Relaxed structures from a DFT study of Pt on Zn's site in ZnSe (F-43m)

They can include metastable forms and reference structures, such as a clean host or a free molecule. Learned potentials proposed many of the starting structures, and made any amorphous part.

A periodic cell (PtSe64Zn63, atomic moments summing to 1.5 μB), relaxed in r2SCAN:
128
Lattice="-11.333 0 11.333 0 11.333 11.333 -11.333 11.333 0" pbc="T T T"
Zn -2.818 0.013 2.819
Zn -2.818 5.625 2.819
Zn -11.328 8.543 2.813
Zn -5.649 8.47 2.835
Zn -8.405 11.282 2.93
Zn -11.305 14.149 2.851
Se -4.247 4.233 4.249
Se -7.079 7.068 4.255
Se -9.903 9.899 4.277
Se -12.741 12.743 4.258
Zn -5.667 0.009 5.667
Zn -5.666 5.65 5.668
Zn -14.165 8.51 5.665
Zn -8.498 8.47 5.685
Zn -2.833 8.471 5.651
Zn -11.325 11.331 5.675
Zn -5.667 11.31 5.667
Zn -14.16 14.164 5.671
Zn -8.495 14.172 5.679
Se -7.084 4.233 7.087
Se -9.917 7.058 7.1
Se -4.251 7.068 7.082
Se -12.745 9.912 7.09
Se -7.084 9.899 7.088
Se -15.578 12.746 7.089
Se -9.911 12.749 7.088
Se -12.745 15.584 7.088
Zn -2.928 11.285 8.404
Zn -8.515 0.012 8.515
Zn -8.514 5.626 8.516
Zn -14.171 5.673 8.495
Zn -17.002 8.51 8.502
Zn -11.332 8.492 8.505
Zn -5.681 8.471 8.5
Zn -14.162 11.332 8.505
Zn -8.498 11.328 8.5
Zn -16.997 14.164 8.508
Zn -11.33 14.169 8.504
Zn -5.678 14.172 8.495
Zn -14.161 17.004 8.506
Se -9.929 4.197 9.93
Se -12.745 7.068 9.922
Se -7.096 7.059 9.919
Se -15.578 9.912 9.923
Se -9.916 9.911 9.918
Se -4.272 9.901 9.905
Se -18.411 12.743 9.926
Se -12.747 12.75 9.919
Se -7.086 12.75 9.914
Se -15.579 15.584 9.921
Se -9.916 15.59 9.918
Se -12.747 18.429 9.918
Pt -11.335 0.286 11.331
Zn -11.333 5.641 11.334
Zn -19.856 8.543 11.339
Zn -14.162 8.492 11.335
Zn -8.503 8.492 11.333
Zn -2.808 8.544 11.329
Zn -16.993 11.331 11.341
Zn -11.333 11.332 11.334
Zn -5.672 11.332 11.326
Zn -14.163 14.169 11.337
Zn -8.502 14.17 11.331
Zn -2.85 14.151 11.304
Zn -16.986 17.011 11.338
Zn -11.332 17.013 11.334
Zn -19.819 14.147 11.363
Se -12.736 4.197 12.738
Se -15.567 7.058 12.749
Se -9.92 7.069 12.746
Se -12.749 9.911 12.75
Se -7.087 9.913 12.745
Se -4.254 12.744 12.742
Se -9.918 12.75 12.748
Se -7.086 15.585 12.747
Se -15.566 18.443 12.744
Se -12.703 21.314 12.708
Se -18.391 9.899 12.764
Se -15.579 12.749 12.755
Se -18.402 15.592 12.759
Se -12.749 15.59 12.75
Se -9.917 18.429 12.75
Se -21.114 12.72 12.889
Zn -11.334 8.492 14.162
Zn -5.664 8.51 14.165
Zn -14.167 11.328 14.168
Zn -8.503 11.333 14.162
Zn -16.989 14.171 14.172
Zn -11.336 14.17 14.164
Zn -5.669 14.165 14.16
Zn -19.829 17.006 14.171
Zn -14.162 17.019 14.162
Zn -8.505 17.005 14.162
Se -12.747 7.059 15.569
Se -15.58 9.899 15.581
Se -9.921 9.912 15.578
Se -12.753 12.749 15.579
Se -7.087 12.747 15.579
Se -18.378 12.765 15.622
Se -21.24 15.592 15.598
Se -15.578 15.602 15.578
Se -9.919 15.585 15.581
Se -18.414 18.427 15.585
Se -12.744 18.443 15.567
Se -15.575 21.261 15.576
Zn -8.502 8.51 17.001
Zn -11.34 11.332 16.993
Zn -14.172 14.172 16.987
Zn -8.506 14.165 16.996
Zn -22.661 17.012 17.013
Zn -17 17.01 17
Zn -11.338 17.013 16.986
Se -12.761 9.901 18.392
Se -9.924 12.744 18.411
Se -15.622 12.766 18.377
Se -18.422 15.602 18.422
Se -12.759 15.594 18.401
Se -21.255 18.443 18.433
Se -15.585 18.427 18.415
Se -18.424 21.261 18.424
Zn -11.361 14.152 19.813
Zn -19.837 17.019 19.838
Zn -11.338 8.543 19.856
Se -12.887 12.728 21.109
Se -15.598 15.594 21.241
Se -18.433 18.444 21.256
Se -21.293 21.314 21.295
Zn -17.014 17.013 22.662

A periodic cell (PtSe64Zn63, charge -2), relaxed in r2SCAN:
128
Lattice="-11.333 0 11.333 0 11.333 11.333 -11.333 11.333 0" pbc="T T T"
Zn -2.413 2.499 0.195
Zn -8.624 11.323 2.714
Zn -2.88 5.684 2.812
Zn -5.725 8.502 2.775
Se -4.27 4.244 4.237
Se -7.117 7.079 4.22
Se -9.971 9.904 4.199
Se -12.761 12.752 4.228
Zn -2.835 2.828 5.645
Zn -5.703 5.658 5.635
Zn -8.559 8.502 5.616
Zn -2.877 8.468 5.599
Zn -11.35 11.335 5.633
Zn -5.787 11.335 5.552
Se -7.131 9.9 7.04
Se -7.101 4.243 7.067
Se -9.946 7.083 7.05
Se -4.282 7.066 7.053
Se -12.756 9.908 7.077
Se -9.927 12.74 7.074
Se -15.587 12.753 7.081
Se -12.764 15.586 7.077
Zn -3.062 11.059 8.272
Zn -5.691 2.827 8.5
Zn -8.525 5.679 8.464
Zn -2.84 5.688 8.495
Zn -11.347 8.482 8.498
Zn -5.733 8.464 8.463
Zn -14.178 11.32 8.492
Zn -8.5 11.334 8.492
Zn -11.339 14.168 8.489
Zn -11.184 2.538 8.873
Se -9.875 4.307 9.937
Se -12.765 7.066 9.906
Se -7.114 7.068 9.908
Se -4.326 9.81 9.913
Se -15.594 9.908 9.913
Se -9.922 9.911 9.912
Se -12.76 12.744 9.909
Se -7.075 12.738 9.91
Se -18.443 12.752 9.905
Se -15.593 15.585 9.904
Se -9.922 15.572 9.91
Se -12.76 18.422 9.908
Pt -11.649 1.052 11.003
Zn -11.331 5.68 11.337
Zn -5.658 5.692 11.329
Zn -14.174 8.483 11.323
Zn -8.496 8.51 11.339
Zn -17.038 11.335 11.317
Zn -11.339 11.33 11.33
Zn -5.633 11.339 11.323
Zn -14.181 14.167 11.329
Zn -8.495 14.156 11.326
Zn -11.345 17.009 11.323
Zn -8.492 2.868 11.363
Zn -14.112 19.881 11.389
Se -15.624 7.084 12.721
Se -18.474 9.907 12.697
Se -12.759 9.912 12.746
Se -15.599 12.741 12.741
Se -21.296 12.836 12.709
Se -12.76 15.571 12.746
Se -7.096 15.583 12.735
Se -15.577 18.418 12.749
Se -9.945 18.433 12.726
Se -12.708 21.356 12.651
Se -12.731 4.314 12.802
Se -9.906 7.097 12.763
Se -7.069 9.915 12.753
Se -9.919 12.737 12.75
Se -4.232 12.716 12.781
Se -18.385 15.614 12.762
Zn -5.669 14.155 14.134
Zn -8.542 17.002 14.127
Zn -11.456 19.879 14.072
Zn -14.14 22.57 14.143
Zn -11.332 8.51 14.172
Zn -14.181 11.334 14.167
Zn -8.496 11.321 14.171
Zn -22.636 14.206 14.182
Zn -17.004 14.167 14.175
Zn -11.344 14.156 14.173
Zn -19.824 17.007 14.178
Zn -14.189 16.987 14.176
Zn -16.988 19.824 14.178
Se -15.635 9.902 15.536
Se -18.517 12.743 15.486
Se -12.764 7.07 15.554
Se -9.916 9.915 15.596
Se -12.763 12.739 15.591
Se -7.086 12.747 15.58
Se -21.239 15.617 15.621
Se -15.572 15.551 15.606
Se -9.934 15.582 15.574
Se -18.403 18.408 15.601
Se -12.765 18.404 15.567
Se -15.585 21.224 15.613
Zn -11.342 5.695 17.011
Zn -11.346 11.34 17.029
Zn -19.828 14.167 17
Zn -8.533 14.152 16.997
Zn -16.989 16.979 17.016
Zn -11.406 16.964 17.014
Zn -19.826 19.827 17.014
Zn -14.175 19.789 17.012
Zn -17.004 22.658 17
Zn -14.132 14.171 17.082
Se -12.757 9.812 18.338
Se -15.713 12.705 18.293
Se -9.893 12.719 18.43
Se -18.4 15.552 18.432
Se -21.256 18.421 18.426
Se -15.56 18.365 18.447
Se -18.395 21.229 18.418
Se -12.66 15.514 18.481
Zn -19.829 16.99 19.812
Zn -16.998 19.791 19.829
Zn -16.922 14.177 19.874
Zn -14.164 16.868 19.851
Zn -22.618 19.885 19.888
Zn -19.869 22.576 19.861
Se -13.316 12.842 20.693
Se -18.447 18.413 21.239
Se -15.528 15.516 21.347
Se -21.366 21.369 21.294
Zn -19.945 19.89 22.547
Zn -16.995 16.967 22.587

A periodic cell (PtSe64Zn63, charge -1, atomic moments summing to 0.8 μB), relaxed in r2SCAN:
128
Lattice="-11.333 0 11.333 0 11.333 11.333 -11.333 11.333 0" pbc="T T T"
Se -4.247 4.242 4.247
Se -9.912 9.909 4.241
Se -12.74 12.746 4.229
Se -7.083 7.075 4.25
Zn -11.328 11.334 5.642
Zn -5.667 5.66 5.666
Zn -8.505 8.504 5.661
Zn -14.157 14.148 5.65
Se -7.086 4.242 7.086
Se -9.913 7.079 7.083
Se -4.25 7.075 7.083
Se -12.746 9.918 7.077
Se -7.078 9.91 7.08
Se -15.585 12.745 7.083
Se -9.913 12.747 7.076
Se -12.751 15.574 7.076
Zn -8.51 5.656 8.511
Zn -11.335 8.498 8.495
Zn -5.658 8.505 8.507
Zn -14.168 11.329 8.499
Zn -8.492 11.336 8.493
Zn -17.019 14.146 8.51
Zn -11.328 14.168 8.493
Zn -14.167 16.99 8.501
Zn -11.324 19.838 8.522
Se -9.919 4.24 9.921
Se -12.75 7.082 9.917
Se -7.081 7.08 9.914
Se -15.59 9.918 9.921
Se -9.914 9.915 9.914
Se -4.236 9.91 9.912
Se -18.442 12.744 9.927
Se -12.75 12.749 9.916
Se -7.074 12.747 9.914
Se -15.592 15.573 9.915
Se -9.913 15.582 9.914
Se -12.756 18.397 9.909
Pt -11.332 0.165 11.332
Zn -11.333 5.654 11.333
Zn -14.172 8.498 11.331
Zn -8.495 8.499 11.335
Zn -17.027 11.334 11.338
Zn -11.333 11.333 11.333
Zn -5.64 11.334 11.327
Zn -14.174 14.167 11.338
Zn -8.493 14.167 11.327
Zn -16.989 17.013 11.338
Zn -11.333 17.007 11.332
Zn -14.136 19.843 11.344
Zn -8.53 19.841 11.321
Zn -19.838 14.176 11.373
Se -12.747 4.241 12.747
Se -9.916 7.082 12.75
Se -7.076 9.918 12.746
Se -9.916 12.749 12.75
Se -4.225 12.745 12.74
Se -15.578 18.422 12.749
Se -12.693 21.225 12.7
Se -15.585 7.08 12.752
Se -18.43 9.909 12.754
Se -12.752 9.915 12.752
Se -15.592 12.746 12.753
Se -21.175 12.809 12.834
Se -18.395 15.609 12.758
Se -12.753 15.582 12.752
Se -7.074 15.574 12.751
Se -9.91 18.397 12.756
Zn -11.342 19.839 14.142
Zn -14.102 22.631 14.104
Zn -14.157 5.657 14.155
Zn -17.009 8.505 14.159
Zn -11.332 8.499 14.171
Zn -14.174 11.336 14.173
Zn -8.498 11.329 14.167
Zn -19.824 11.356 14.178
Zn -5.649 14.147 14.155
Zn -22.631 14.182 14.166
Zn -17.005 14.176 14.174
Zn -11.338 14.168 14.172
Zn -19.825 17.007 14.174
Zn -14.169 17.011 14.169
Zn -8.5 16.99 14.165
Zn -16.988 19.838 14.166
Se -12.753 7.079 15.583
Se -15.588 9.91 15.586
Se -9.919 9.918 15.589
Se -12.753 12.747 15.591
Se -7.082 12.745 15.584
Se -18.397 12.76 15.602
Se -21.241 15.611 15.606
Se -15.583 15.592 15.583
Se -9.915 15.574 15.591
Se -18.411 18.43 15.587
Se -12.75 18.42 15.58
Se -15.567 21.263 15.568
Zn -11.33 5.68 17.01
Zn -14.161 8.505 17.005
Zn -17 11.343 17
Zn -11.339 11.334 17.023
Zn -8.51 14.148 17.015
Zn -19.826 14.177 16.995
Zn -14.173 14.177 17.004
Zn -17 17.008 17
Zn -11.338 17.012 16.989
Zn -19.832 19.838 17.01
Zn -14.168 19.838 16.989
Zn -17 22.657 16.999
Se -12.755 9.909 18.425
Se -9.926 12.746 18.438
Se -15.601 12.76 18.397
Se -18.416 15.592 18.417
Se -12.758 15.61 18.395
Se -21.248 18.419 18.418
Se -15.587 18.43 18.413
Se -18.431 21.262 18.431
Zn -14.175 11.358 19.821
Zn -16.994 14.177 19.825
Zn -11.37 14.18 19.834
Zn -19.83 17.011 19.83
Zn -14.174 17.007 19.825
Zn -17.012 19.838 19.832
Zn -19.899 22.629 19.895
Se -12.826 12.809 21.169
Se -15.604 15.61 21.242
Se -18.42 18.421 21.249
Se -21.305 21.221 21.297
Zn -14.162 14.178 22.627
Zn -17.011 17.012 22.661

A periodic cell (PtSe64Zn63, charge +1, atomic moments summing to 2.3 μB), relaxed in r2SCAN:
128
Lattice="-11.333 0 11.333 0 11.333 11.333 -11.333 11.333 0" pbc="T T T"
Zn -2.852 2.855 0.031
Zn -5.664 5.666 0.01
Zn -8.472 8.477 0.028
Zn -5.673 2.845 2.84
Zn -8.494 5.665 2.839
Zn -2.84 5.677 2.84
Zn -5.661 8.497 2.84
Zn -2.862 0.035 2.861
Zn -0.031 2.857 2.853
Zn -11.307 8.478 2.86
Zn -8.48 11.312 2.853
Se -4.25 4.251 4.25
Se -7.083 7.083 4.25
Se -9.918 9.919 4.255
Se -12.748 12.747 4.257
Zn -5.666 0.015 5.666
Zn -8.494 2.845 5.66
Zn -2.84 2.844 5.672
Zn -11.324 5.666 5.669
Zn -5.667 5.671 5.666
Zn -0.01 5.667 5.664
Zn -14.163 8.502 5.677
Zn -8.493 8.497 5.671
Zn -2.84 8.497 5.661
Zn -11.332 11.335 5.683
Zn -5.666 11.328 5.667
Zn -8.501 14.165 5.673
Se -7.083 4.251 7.083
Se -9.918 7.086 7.085
Se -4.25 7.083 7.083
Se -12.75 9.916 7.087
Se -7.086 9.918 7.085
Se -15.581 12.749 7.084
Se -9.916 12.751 7.086
Se -12.749 15.582 7.085
Zn -8.471 0.035 8.47
Zn -5.66 2.845 8.492
Zn -11.303 2.855 8.481
Zn -14.163 5.674 8.503
Zn -8.493 5.677 8.492
Zn -2.839 5.665 8.493
Zn -16.989 8.502 8.503
Zn -11.331 8.506 8.503
Zn -5.673 8.497 8.492
Zn -0.028 8.477 8.472
Zn -14.163 11.338 8.503
Zn -8.503 11.334 8.503
Zn -2.852 11.312 8.482
Zn -11.336 14.166 8.503
Zn -5.672 14.165 8.502
Zn -8.501 16.992 8.502
Se -9.918 4.258 9.918
Se -12.751 7.087 9.915
Se -7.085 7.086 9.918
Se -15.579 9.916 9.916
Se -9.917 9.918 9.917
Se -4.256 9.919 9.917
Se -18.408 12.748 9.918
Se -12.749 12.749 9.917
Se -7.086 12.751 9.915
Se -15.581 15.582 9.917
Se -9.915 15.58 9.916
Se -12.747 18.412 9.919
Zn -8.48 2.857 11.301
Zn -11.333 5.687 11.333
Zn -5.669 5.667 11.322
Zn -14.163 8.506 11.335
Zn -8.504 8.506 11.331
Zn -2.862 8.477 11.303
Zn -16.983 11.335 11.334
Zn -11.333 11.336 11.333
Zn -5.684 11.335 11.332
Zn -14.163 14.166 11.33
Zn -8.503 14.166 11.335
Zn -11.333 16.987 11.333
Pt -11.33 22.639 11.336
Se -12.748 4.258 12.748
Se -15.581 7.086 12.749
Se -18.41 9.919 12.749
Se -12.748 9.918 12.749
Se -9.917 12.749 12.749
Se -4.258 12.748 12.748
Se -7.085 15.582 12.749
Se -9.919 18.412 12.748
Se -9.915 7.087 12.751
Se -7.087 9.916 12.751
Se -21.242 12.761 12.755
Se -15.579 12.751 12.751
Se -18.418 15.58 12.753
Se -12.75 15.58 12.751
Se -15.586 18.413 12.755
Se -12.775 21.229 12.773
Zn -8.503 5.675 14.163
Zn -11.336 8.506 14.162
Zn -5.678 8.503 14.163
Zn -14.163 11.334 14.163
Zn -8.503 11.338 14.163
Zn -16.993 14.165 14.165
Zn -11.331 14.166 14.163
Zn -14.164 16.993 14.165
Se -12.748 7.086 15.581
Se -15.58 9.918 15.581
Se -9.916 9.916 15.58
Se -7.085 12.749 15.582
Se -18.417 12.753 15.582
Se -12.75 12.751 15.58
Se -21.245 15.579 15.58
Se -15.583 15.581 15.584
Se -9.917 15.582 15.581
Se -18.417 18.413 15.582
Se -12.754 18.413 15.586
Se -15.585 21.242 15.585
Zn -8.503 8.503 16.988
Zn -11.334 11.335 16.982
Zn -14.164 14.165 16.994
Zn -17 17.001 16.999
Se -12.748 9.919 18.411
Se -9.918 12.748 18.409
Se -15.58 12.753 18.419
Se -18.415 15.581 18.416
Se -12.752 15.579 18.42
Se -21.244 18.413 18.413
Se -15.582 18.413 18.417
Se -18.413 21.242 18.414
Se -12.753 12.757 21.247
Se -15.579 15.578 21.247
Se -18.413 18.412 21.245
Se -21.224 21.228 21.225

A periodic cell (PtSe64Zn63, charge -2), relaxed in r2SCAN:
128
Lattice="-11.333 0 11.333 0 11.333 11.333 -11.333 11.333 0" pbc="T T T"
Zn -2.115 2.253 0.454
Zn -5.624 2.835 2.8
Zn -2.855 5.679 2.836
Zn -8.535 11.314 2.827
Se -7.089 7.08 4.242
Se -9.944 9.888 4.248
Se -4.249 4.248 4.263
Se -12.753 12.742 4.262
Zn -5.681 5.664 5.663
Zn -8.524 8.495 5.658
Zn -17.005 11.335 5.681
Zn -11.33 11.334 5.662
Zn -14.153 14.158 5.672
Zn -8.466 14.171 5.708
Zn -11.326 17.042 5.715
Se -7.093 4.245 7.081
Se -9.927 7.074 7.08
Se -4.257 7.075 7.074
Se -12.745 9.909 7.097
Se -7.094 9.904 7.073
Se -9.907 12.741 7.1
Se -15.583 12.753 7.098
Se -12.749 15.586 7.099
Zn -2.947 11.195 8.349
Zn -5.684 2.832 8.511
Zn -8.532 5.649 8.506
Zn -2.828 5.687 8.512
Zn -11.335 8.486 8.512
Zn -5.687 8.484 8.499
Zn -14.169 11.325 8.506
Zn -8.474 11.336 8.514
Zn -11.321 14.171 8.507
Se -9.931 4.227 9.906
Se -12.75 7.068 9.921
Se -7.1 7.065 9.913
Se -15.583 9.913 9.925
Se -9.907 9.911 9.924
Se -4.262 9.86 9.914
Se -12.746 12.746 9.921
Se -7.053 12.747 9.924
Se -18.433 12.752 9.916
Se -15.586 15.585 9.916
Se -9.905 15.579 9.925
Se -12.751 18.431 9.919
Pt -11.541 0.772 11.225
Zn -11.325 5.651 11.332
Zn -14.163 8.485 11.336
Zn -8.481 8.503 11.345
Zn -17.026 11.337 11.331
Zn -11.325 11.332 11.337
Zn -5.604 11.346 11.329
Zn -14.17 14.17 11.334
Zn -8.471 14.164 11.336
Zn -17.007 17 11.343
Zn -11.331 17.022 11.329
Zn -19.889 14.128 11.361
Zn -14.12 19.865 11.409
Se -15.596 7.078 12.738
Se -18.44 9.911 12.735
Se -7.055 9.921 12.748
Se -15.589 12.749 12.748
Se -18.425 15.586 12.742
Se -12.751 15.582 12.747
Se -7.063 15.588 12.739
Se -9.922 18.437 12.738
Se -12.721 21.308 12.704
Se -12.687 4.304 12.846
Se -9.899 7.083 12.753
Se -12.745 9.914 12.752
Se -9.906 12.745 12.751
Se -4.192 12.709 12.795
Se -15.597 18.406 12.755
Se -21.228 12.804 12.86
Zn -17.02 8.499 14.132
Zn -8.502 17.012 14.126
Zn -11.419 19.872 14.102
Zn -11.32 8.498 14.166
Zn -14.172 11.334 14.167
Zn -8.48 11.329 14.164
Zn -17.018 14.173 14.164
Zn -11.332 14.168 14.164
Zn -19.819 17.001 14.181
Zn -14.183 16.997 14.171
Zn -16.993 19.827 14.183
Zn -14.145 22.549 14.185
Zn -22.597 14.214 14.261
Se -12.74 7.077 15.577
Se -15.602 9.907 15.562
Se -9.901 9.912 15.579
Se -12.75 12.747 15.577
Se -18.445 12.752 15.566
Se -7.056 12.752 15.562
Se -15.593 15.573 15.585
Se -9.91 15.59 15.562
Se -18.41 18.416 15.604
Se -12.764 18.413 15.573
Se -15.599 21.215 15.64
Se -21.205 15.636 15.676
Zn -14.175 8.482 16.964
Zn -17.043 11.339 16.957
Zn -11.332 11.333 17
Zn -14.167 14.165 17.021
Zn -8.49 14.163 16.967
Zn -16.994 16.997 17.023
Zn -11.355 17.005 16.976
Zn -19.828 19.835 17.023
Zn -14.165 19.799 17.027
Se -12.738 9.853 18.36
Se -15.657 12.745 18.354
Se -9.873 12.734 18.375
Se -12.744 15.606 18.388
Se -15.574 18.394 18.449
Se -18.414 21.254 18.429
Se -18.388 15.577 18.457
Se -21.249 18.448 18.458
Zn -11.313 14.116 19.802
Zn -19.817 17.012 19.836
Zn -17.005 19.822 19.834
Zn -16.909 14.223 19.905
Zn -14.211 16.915 19.89
Zn -22.618 19.92 19.914
Zn -19.88 22.619 19.874
Se -13.038 12.847 20.825
Se -18.435 18.439 21.258
Se -21.354 21.403 21.324
Se -15.5 15.512 21.367
Zn -16.967 16.974 22.58
Zn -19.922 19.917 22.58

A periodic cell (PtSe64Zn63, charge -2), relaxed in r2SCAN:
128
Lattice="-11.333 0 11.333 0 11.333 11.333 -11.333 11.333 0" pbc="T T T"
Zn -5.652 2.83 2.823
Zn -8.507 5.685 2.821
Zn -5.666 8.498 2.83
Zn -11.359 14.171 2.929
Zn -8.435 11.259 2.955
Se -4.247 4.246 4.258
Se -7.081 7.078 4.258
Se -9.927 9.864 4.299
Se -12.794 12.736 4.298
Zn -5.661 5.668 5.671
Zn -8.499 8.485 5.7
Zn -2.823 8.5 5.677
Zn -11.334 11.33 5.668
Zn -5.638 11.342 5.704
Zn -14.181 14.163 5.703
Zn -11.324 17.02 5.703
Se -7.087 4.245 7.072
Se -9.919 7.067 7.096
Se -4.248 7.08 7.095
Se -12.759 9.907 7.092
Se -7.069 9.905 7.104
Se -15.608 12.749 7.105
Se -9.916 12.746 7.093
Se -12.76 15.592 7.106
Zn -5.699 2.839 8.528
Zn -8.487 5.659 8.511
Zn -11.342 8.489 8.503
Zn -5.655 8.497 8.537
Zn -14.182 11.325 8.503
Zn -8.495 11.331 8.502
Zn -11.335 14.169 8.504
Zn -14.169 17.011 8.541
Se -9.971 4.267 9.845
Se -12.757 7.069 9.921
Se -7.072 7.068 9.931
Se -15.603 9.912 9.922
Se -9.919 9.909 9.918
Se -4.226 9.911 9.928
Se -18.445 12.696 9.86
Se -12.758 12.745 9.918
Se -7.076 12.748 9.921
Se -15.602 15.59 9.931
Se -9.916 15.585 9.92
Se -12.749 18.439 9.928
Zn -9.213 2.174 10.844
Pt -11.006 0.545 11.32
Zn -11.335 5.632 11.341
Zn -14.178 8.495 11.324
Zn -8.504 8.479 11.333
Zn -17.05 11.337 11.339
Zn -11.34 11.328 11.331
Zn -5.641 11.333 11.334
Zn -14.193 14.162 11.332
Zn -8.496 14.17 11.332
Zn -11.336 17.024 11.335
Zn -17.035 16.967 11.429
Zn -14.082 19.916 11.413
Se -18.503 15.504 12.637
Se -12.758 9.908 12.748
Se -7.081 9.91 12.742
Se -15.611 12.746 12.748
Se -9.919 12.746 12.747
Se -12.758 15.582 12.741
Se -15.562 18.438 12.738
Se -9.918 18.434 12.747
Se -12.637 21.387 12.666
Se -12.742 4.217 12.766
Se -15.576 7.072 12.759
Se -9.916 7.06 12.752
Se -18.427 9.888 12.758
Se -4.233 12.748 12.752
Se -7.08 15.585 12.752
Se -21.069 12.859 13.139
Zn -17.086 14.225 14.104
Zn -19.779 16.918 14.11
Zn -11.383 19.915 14.094
Zn -14.104 22.621 14.114
Zn -14.147 5.648 14.161
Zn -11.333 8.481 14.158
Zn -14.191 11.334 14.156
Zn -8.498 11.323 14.16
Zn -11.347 14.17 14.16
Zn -14.178 17.014 14.164
Zn -16.987 19.824 14.165
Se -15.603 15.578 15.549
Se -12.745 18.441 15.549
Se -12.751 7.075 15.59
Se -15.582 9.906 15.593
Se -9.922 9.907 15.572
Se -12.758 12.739 15.57
Se -18.357 12.753 15.642
Se -7.084 12.752 15.571
Se -21.244 15.63 15.636
Se -9.916 15.584 15.57
Se -18.419 18.395 15.552
Se -15.571 21.256 15.563
Zn -11.337 11.331 17.006
Zn -5.652 11.333 16.975
Zn -19.83 14.168 16.993
Zn -14.198 14.169 16.965
Zn -8.518 14.154 16.998
Zn -17 16.998 16.98
Zn -11.338 17.032 16.961
Zn -19.833 19.799 16.968
Zn -14.167 19.834 16.978
Se -12.787 15.623 18.336
Se -18.39 21.212 18.35
Se -12.738 9.9 18.421
Se -9.92 12.741 18.408
Se -15.566 12.753 18.428
Se -18.406 15.581 18.421
Se -21.24 18.423 18.431
Se -15.582 18.415 18.4
Zn -14.135 11.344 19.847
Zn -16.985 14.174 19.836
Zn -11.417 14.195 19.765
Zn -19.82 17.004 19.831
Zn -14.174 16.997 19.82
Zn -17.004 19.826 19.818
Zn -19.837 22.56 19.791
Zn -22.611 19.874 19.882
Se -12.76 12.782 21.179
Se -18.403 18.41 21.249
Se -15.576 15.588 21.256
Se -21.253 21.286 21.26
Zn -14.122 14.126 22.629
Zn -19.874 19.866 22.607
Zn -16.994 17.002 22.655

A periodic cell (PtSe27Zn26, charge -2), relaxed in r2SCAN with forces of up to 0.20 eV/Å left:
54
Lattice="-8.4998 0 8.4998 0 8.4998 8.4998 -8.4998 8.4998 0" pbc="T T T"
Zn -6.1 8.241 2.34
Zn -5.654 2.831 2.839
Zn -11.247 8.46 2.796
Zn -0.187 3.062 3.089
Se -7.1 7.026 4.245
Se -4.24 4.26 4.274
Se -9.972 9.93 4.336
Zn -8.468 8.505 5.649
Zn -5.626 5.709 5.707
Zn -11.338 11.392 5.748
Zn -0.018 5.798 5.782
Se -7.09 4.237 7.048
Se -12.718 9.858 7.03
Se -9.884 7.05 7.073
Se -4.194 7.107 7.109
Se -7.066 9.91 7.086
Se -9.908 12.792 7.141
Zn -6.152 2.269 8.187
Zn -8.472 5.638 8.519
Zn -11.309 8.49 8.485
Zn -5.638 8.495 8.502
Zn -8.492 11.334 8.504
Zn -11.287 14.242 8.665
Pt -16.136 8.79 8.782
Se -12.782 12.712 9.799
Se -12.723 7.038 9.875
Se -7.067 7.069 9.927
Se -9.922 9.907 9.915
Se -4.218 9.91 9.935
Se -7.063 12.741 9.92
Se -9.761 15.679 9.894
Se -9.97 4.307 9.95
Se -15.452 10.43 10.455
Zn -8.496 8.504 11.335
Zn -11.485 11.328 11.31
Zn -14.117 14.078 11.279
Zn -8.582 14.152 11.328
Zn -11.342 5.741 11.39
Se -12.794 9.822 12.709
Se -9.957 12.681 12.706
Se -12.696 15.523 12.688
Se -9.92 7.137 12.793
Se -7.059 9.9 12.755
Se -15.581 12.89 12.898
Zn -14.123 11.295 14.089
Zn -11.308 14.126 14.147
Zn -14.11 16.918 14.101
Zn -11.295 8.7 14.228
Zn -8.57 11.317 14.176
Se -12.698 12.675 15.564
Se -15.49 15.6 15.608
Se -9.757 9.866 15.695
Zn -14.118 14.109 16.931
Zn -11.243 11.271 16.966
